Simulation summary

Y2Sb (P4/nmm), (100) surface, 11.0 Å film | DFT-HSE06 | theoretical band gap Eg 0.00 eV
AuSb (#62), (0 1 0)-oriented surface, 7.6 Å thick layer | DFT-PBEsol | theoretical band gap Eg 0.00 eV
ReGaSi (#129), (1 1 0)-oriented surface, 4.5 Å thick layer | HSEsol | theoretical band gap Eg 0.00 eV
Ta2RuPt (#139), (1 0 0)-oriented surface, 6.1 Å thick layer | MS0 | theoretical band gap Eg 0.00 eV
MgPt3Ga3 (#148), (0001)-oriented surface, 11.5 Å thick layer | DFT-PBEsol | theoretical band gap Eg 0.00 eV
ScTi4Ir5 (#123) | DFT-HSE06 | theoretical band gap Eg 0.00 eV
Ba3TaTi2O9 (#164) | DFT-HSE06 | theoretical band gap Eg 0.00 eV
Ca6PdBi2 (P-62m), (10-10) surface, 14.5 Å film | r2SCAN+SOC | theoretical band gap Eg 0.00 eV
BaPbFeNbO6 (#216) | DFT (LDA) | theoretical band gap Eg 0.00 eV
BaMg3 (#194), (0001)-oriented surface, 10.7 Å thick layer | SCAN+rVV10 | theoretical band gap Eg 0.00 eV
Sr2PdAg (P4/mmm) | HISS | theoretical band gap Eg 0.00 eV
Y4Ag4Se3STe4 (#6) | B3LYP | theoretical band gap Eg 2.76 eV
B1 KBr, (0 0 1)-oriented surface, 13.1 Å thick layer | DFT-HSE06 | theoretical band gap Eg 5.50 eV [observed: bulk KBr (Fm-3m): band gap 7.6 eV]
Pt2Al, (100) slab, thickness ~11 Å, Pd replacing the outermost Pt atoms | DFT-HSE06 | theoretical band gap Eg 0.00 eV
Ba2Ag (#164), (10-10)-oriented surface, 16.4 Å thick layer | DFT-HSE06 | theoretical band gap Eg 0.00 eV
In2PSb (#5) | HSEsol | theoretical band gap Eg 0.47 eV
LaZn2In, (001) slab, with a thickness of about 8 Å, orientation given in the ordered crystal's own axes | vdW-DF2 | theoretical band gap Eg 0.00 eV
NiAl5 (#164) | DFT-HSE06 | theoretical band gap Eg 0.00 eV
Ni3Bi2Te2, (001) slab, thickness: approx. 12 Å, indexing: ordered cell, substitution: As for outermost Bi | HISS | theoretical band gap Eg 0.00 eV
CaZrP2O8 (C2/m) | DFT-HSE06 | theoretical band gap Eg 5.65 eV
OsO2Cl2 (Fmmm) | rev-vdW-DF2 (remark: doubtful: it relaxed to a cell whose proportions differ from the given one's by over 8%) | theoretical band gap Eg 0.00 eV
Ag3AuSe2 (#155), (10-10)-oriented surface, 8.4 Å thick layer | DFT-HSE06 | theoretical band gap Eg 1.16 eV [observed: bulk Ag3AuSe2 (I4132): band gap 0.9 eV (powder, diffuse reflectance)]
AgAlO2 (#33), (1 0 0)-oriented surface, 8.0 Å thick layer | DFT-r2SCAN | theoretical band gap Eg 1.18 eV [observed: bulk AgAlO2 (Pna21): band gap 2.95 eV (powder)]
Zn2SnSeS3 (#8) | HSEsol | theoretical band gap Eg 1.93 eV
Sc4IrCu2In (C2/m) | DFT-HSE06 | theoretical band gap Eg 0.00 eV
InGa3P2As2 (Cm) | HSE06@PBE | theoretical band gap Eg 1.46 eV
CoI2O6 (#4), (1 0 0)-oriented surface, 10.8 Å thick layer | DFT-r2SCAN | theoretical band gap Eg 1.53 eV [observed: bulk CoI2O6 (P21): band gap 3.7 eV (powder, optical absorption edge)]
Ta2AgAl3 (P63/mmc), (10-10) surface, 9.0 Å film | r2SCAN+SOC | theoretical band gap Eg 0.00 eV
MgCd2Hg2S5 (I-4m2), (100) surface, 8.3 Å film | DFT-HSE06 | theoretical band gap Eg 2.26 eV
TlIO4 (#88), (0 0 1)-oriented surface, 12.6 Å thick layer | HISS | theoretical band gap Eg 4.43 eV
Ti5ZnSb2 (#140), (1 0 0)-oriented surface, 10.4 Å thick layer | DFT-HSE06 | theoretical band gap Eg 0.00 eV
AlInGa3P5 (Cm) | DD-r2SCANH | theoretical band gap Eg 2.39 eV